Computed values

crystal; symmetry; measured; functional; volume [Å³/atom]
CsSrTeCl; P4/nmm, tetragonal; -; r2SCAN; 39.4
Ba2EuNiTa2O9; P-3m1, trigonal; -; r2SCANh; 13.2
CmTeCl; P4/nmm, tetragonal; -; r2SCAN+rVV10; 26.3
Tl2Cu3FeSe4; P42/mcm, tetragonal; -; r2SCAN+rVV10; 21.2
Ti4Be3Si3; Amm2, orthorhombic; -; r2SCAN; 13.2
Ti3SbH2; P42/mmc, tetragonal; -; PBE; 12.6
MnTcO3; R3, rhombohedral; -; r2SCAN+U; 11.4
TiNb2Br6; P1, triclinic; -; r2SCAN+D4; 26.0
Fe3V3O10; P-1, triclinic; -; r2SCAN+U; 10.3
Cs2CuSb; Cmcm, orthorhombic; -; r2SCAN+rVV10; 39.0
MgAu6Sb; P4/mmm, tetragonal; -; r2SCAN+rVV10; 18.1
MgIn2Te4; I-4, tetragonal; -; HSEsol; 34.6
Ti3Mn4Os2Si3; Imm2; -; PBE; 12.7
Ba3P14; P-1, triclinic; Ba3P14 (P21/c): volume = 24.94 Å³/atom (diffraction); r2SCAN+rVV10; 25.9
MnFeAs; P4/nmm, tetragonal; volume = 14.00 Å³/atom (diffraction); PBE; 13.5
Cs2V5O13; I4mm, tetragonal; -; r2SCAN+U; 17.9
LiCaFeF6; P312, trigonal; -; r2SCAN; 12.3
K2PdAs2; Cmcm, orthorhombic; -; PBE; 29.2
Nd3Pt3Bi4; I-43d; -; r2SCAN; 25.9
Na2Cu8Se5; I4/mmm, tetragonal; -; HSE06; 17.6
AgRuO3; R-3c, rhombohedral; -; r2SCAN; 11.1
ordered La2SnBr0.5Cl1.5; P3m1, trigonal; -; r2SCAN+rVV10; 31.4
MgCl2; Pa-3, cubic; MgCl2 (P-3m1): volume = 22.68 Å³/atom (diffraction); r2SCAN; 20.2
MnPtZn2; Fm-3m, cubic; -; PBE; 14.3